Computed values

MnKAs in P4/nmm, at a pressure of 4.5 GPa
functional: BLYP
magnetization M: 0.8 μB per atom

IrFeZr2 in P4/mmm, uud spin arrangement
functional: rev-vdW-DF2+SOC
magnetization M: 0.1 μB per atom

AlNiPt2Co2 in C2/m, under uniaxial strain of -1.5% in the [001] direction
functional: PBEsol
magnetization M: 0.6 μB per atom

Cu2MnSn in Fm-3m, spins tetrahedral
functional: LDA
magnetization M: 0.0 μB per atom
lab value: Cu2MnSn (Fm-3m): saturation moment per atom 1.02 μB

Co5Pd3 in Pmm2
functional: BEEF-vdW
magnetization M: 1.2 μB per atom

Ca2CoWO6 in Fm-3m
functional: r2SCAN
magnetization M: 0.3 μB per atom

Ga4CoSc5 in P4/mmm, (001) plane strained biaxially by -3%
functional: PBEsol+SOC
magnetization M: 0.1 μB per atom

β-manganese dioxide, (001) plane strained biaxially by +0.75%
functional: LDA
magnetization M: 0.0 μB per atom

cubic perovskite SrFeO3 in Pm-3m, spins up-up-down
functional: MS-B86bl
magnetization M: 0.2 μB per atom
lab value: SrFeO3 (Pm-3m): saturation moment per atom 0.7 μB (in a saturating field, 4 K, pulsed-field magnetization along [111])

Ga3Co2Mn in P4/mmm
functional: BEEF-vdW
magnetization M: 0.4 μB per atom

IrMo2O6 in P-3m1, at a pressure of 10 GPa
functional: OFR2
remark: not the ground state
magnetization M: 0.4 μB per atom

MnB2SiO6 in R-3
functional: PBEsol+SOC
magnetization M: 0.5 μB per atom

Fe6ScGe4 in R-3m, 120° magnetic order
functional: LDA
magnetization M: 0.0 μB per atom

Co2La2Mg in Cmmm, under uniaxial strain of +2.4% in the [001] direction
functional: r2SCAN
magnetization M: 0.4 μB per atom

Ru3TiBa4O12 in R-3m, at a pressure of 5 GPa
functional: MS1
magnetization M: 0.2 μB per atom

CdGaFe6 in P4/mmm
functional: r2SCAN
magnetization M: 1.9 μB per atom

VSn2PtS8 in P2/m, -1.2% uniaxial strain along [100]
functional: HSE06
remark: doubtful: the cells may be in different spin or electronic states, so their differences needn't come from the stated change
magnetization M: 0.1 μB per atom

erbium oxyfluoride (ErOF) in R-3m
functional: r2SCAN+D3(BJ)
magnetization M: 1.0 μB per atom

Ta2RhAuCo2Cd2 in P-4m2, +1% biaxial strain in the (110) plane
functional: BEEF-vdW
magnetization M: 0.1 μB per atom

CrFeSr2Se6 in Fm-3m, at a pressure of 2 GPa
functional: LAK
magnetization M: 0.7 μB per atom

HoSeH in P-6m2
functional: LDA
remark: not the ground state
magnetization M: 1.3 μB per atom

CuNiRh4 in P3m1
functional: r2SCAN
magnetization M: 0.7 μB per atom

Pb2Co4MnTi in P4/nmm
functional: r2SCAN
magnetization M: 0.9 μB per atom

VCa2O4 in I4/mmm
functional: PBEsol+SOC
magnetization M: 0.1 μB per atom